Within DFT-PBEsol, Fe1 Hf1 Mn1 Rh1 in F4̄3m, cubic is found to have an a-axis length of 6.083 angstrom, a density of 11.57 g/cm^3 and a ⟨d_NN⟩ of 2.634 angstrom.
Within MACE-MPA-0 (machine-learned potential), Cr2 Fe1 Ga1 N1 in P4/mmm, tetragonal is found to have a C44 of 80.69 GPa, a Hill-averaged Poisson ratio of 0.289, a longitudinal wave speed c_L in a polycrystal of 5.975 km/s, a transverse sound velocity v_t of the polycrystalline aggregate of 3.253 km/s and a Debye characteristic temperature from elastic data of 486.1 K.
SrCd2InGe in I4mm was studied in BEEF-vdW, where its volume equals 27.3 Å3/atom.
Within hybrid DFT (HSE06), Ag2 Ir1 Mn3 in Pm, monoclinic (-2% isotropic strain within the (001) plane) (remark: doubtful) is found to have an energy difference ΔE with respect to the unstrained lattice of 5.312 meV atom⁻¹ and a half-trace of the in-plane stress tensor (compression negative) of -2.441 GPa.
Within PET-OMat-S (machine-learned potential), Br6 Rb2 U1 in Fm3̄m, cubic (under biaxial strain of +4.5% in the (001) plane, other dimensions fixed) is found to have an energy difference ΔE with respect to the unstrained lattice of 7.544 meV atom⁻¹ and a half-trace of the in-plane stress tensor (compression negative) of 0.594 GPa.
Within vdW-DF, Br6 Li2 Sn1 in P3̄1m, trigonal is found to have a CBM effective mass of 0.56 m_e.
Within r²SCAN+D3(BJ)-ATM, SrSb4O6Br2 in I4/mmm (-0.75% biaxial strain in the (001) plane) is found to have an energy difference ΔE with respect to the unstrained lattice of 1.237 meV atom⁻¹ and a half-trace of the in-plane stress tensor (compression negative) of -1.483 GPa.
Ta2Ru4CoNi in P4/mmm (-1% uniaxial strain along [001]) was studied in DFT (r2SCAN), where its mean transverse normal strain equals 0.417 %.
Within mBEEF, Cd1 O3 Si1 in R3̄c, rhombohedral is found to have an E_f of -2.03 eV/atom. When Cd1 O3 Si1 (phase not stated) is measured, the formation enthalpy is -284.5 kcal/mol, or -2.467 eV/atom (298 K).
Within DFT-PBEsol, Co1 La2 O4 in Cmce, orthorhombic is found to have a density of 7.367 g/cm^3, a ⟨d_NN⟩ of 2.129 angstrom, an a-axis length of 5.299 angstrom, a cell parameter along the b axis of 12.67 angstrom, a unit-cell parameter c of 5.383 angstrom and a mean bond length between the Co site and its 4 nearest neighbours of 1.894 angstrom. Experiment gives Co1 La2 O4 (Cmce) a = 3.896, c = 12.66 Å (distorted K2NiF4 type, pseudo-tetragonal cell, on the paper's own axes).
Within DFT-PBEsol, Ba1 Cu1 Fe1 Lu1 O5 in P4mm, tetragonal (remark: not the ground state) is found to have a volume of 12.2 Å3/atom. When Ba1 Cu1 Fe1 Lu1 O5 (P4mm) is measured, the volume is 12.58 Å³/atom (diffraction).
Within MACE-MPA-0 (machine-learned potential), NiAu8In5 in Amm2 (remark: doubtful: it relaxed to a cell whose proportions differ from the given one's by over 8%; without LO-TO splitting) is found to have a highest Γ-point phonon frequency of 152 1/cm.
Within r²SCAN+rVV10, Cu1 La1 O3 in Pm3̄m, cubic is found to have a N(E) within ~0.2 eV of E_F of 0.218 states/eV per atom.
Within DFT-PBEsol, Ga1 Mg2 N4 Sb1 in Pmn2₁, orthorhombic (remark: doubtful) is found to have a directionally averaged hole effective mass (harmonic mean) of 0.568 m_e.
Ag1 Na1 O2 in Pmmm, orthorhombic was studied in DFT (r2SCAN), where its theoretical lowest direct band-gap energy E_dir equals 0.967 eV.
Within DFT-PBEsol, As1 In6 N5 in P31m, trigonal (-2.4% uniaxial strain parallel to [112̄0]) is found to have a volume of 17.0 Å3/atom.
Within DFT (LDA), C1 O2 in C2/c, monoclinic is found to have a CBM effective mass of 0.71 m_e.
C1 F1 N1 in Pmmn, orthorhombic was studied in DFT (LDA), where its directionally averaged hole effective mass (harmonic mean) equals 2.829 m_e.
Rb2LiAsF6 in Fm-3m (-3.6% uniaxial strain along [001], other dimensions held) was studied in hybrid DFT (HSE06), where its theoretical bandgap equals 5.93 eV.
ordered AuI₂Br₀.₅Cl₀.₅ in Pm, monoclinic was studied in DFT-PBEsol (remark: doubtful), where its directionally averaged hole effective mass (harmonic mean) equals 0.587 m_e.
VPd3 in Pm-3m (+4.5% uniaxial strain along [001], other dimensions held) was studied in DFT (LDA), where its theoretical bandgap equals 0.00 eV.
Within hybrid DFT (HSE06), Cu2 Hf1 S1 Se2 in C2/m, monoclinic (-1.2% uniaxial strain parallel to [010]) is found to have a maximum first-shell Se–neighbour separation r_max of 2.869 angstrom and a mean transverse normal strain of 0.353 %.
Within DFT-PBEsol, Ca1 F6 Ti1 in R3̄, rhombohedral is found to have an E_onset (α = 10 μm⁻¹) of 5.306 eV, a reflectance (589 nm) of 4.430 %, a n(589 nm) of 1.533, an Im(ñ) at 589 nm of 0.000, a n(193 nm) of 1.208 and an Im(ñ) at 193 nm of 0.055.
Within DFT (r2SCAN), Cu2 In1 Rh1 Sc4 in R3̄m, rhombohedral is found to have an a-axis length of 4.698 angstrom, a unit-cell parameter c of 23.03 angstrom, a density of 5.937 g/cm^3, a ⟨d_NN⟩ of 2.772 angstrom, a smallest first-neighbour distance of copper of 2.780 angstrom and a maximum first-shell Cu–neighbour separation r_max of 3.405 angstrom.